[HSE06] Ba3RaPd2O6 [C2]: volume = 18 Å³ per atom
[rigid-ion Morse (force field)] Sn2AlCuO6 [R3, No. 146], at a pressure of 8 GPa: volume = 10 Å³ per atom
[MACE-MPA-0 (machine-learned potential)] AgSrSi3 [I4mm, No. 107]: volume = 20 Å³ per atom
[LDA] AlPS4 [I-4, No. 82]: volume = 21 Å³ per atom; vs experimental value: AlPS4 (P222): volume 23.99 Å³/atom (diffraction)